Calculated properties

crystal, symmetry, experiment, method, cell volume per atom [Å³ per atom]
MnBPb, No. 11, -, DFT-HSE06, 18.5
NiPtBi2O8, No. 10, -, PET-OMat-S (machine-learned potential), 12.8
TaTi3Bi2P2, No. 156, -, DFT-PBEsol, 18.4
cubic KZnF3, -, volume 13.29 Å³/atom (diffraction), DFT-PBEsol, 13.4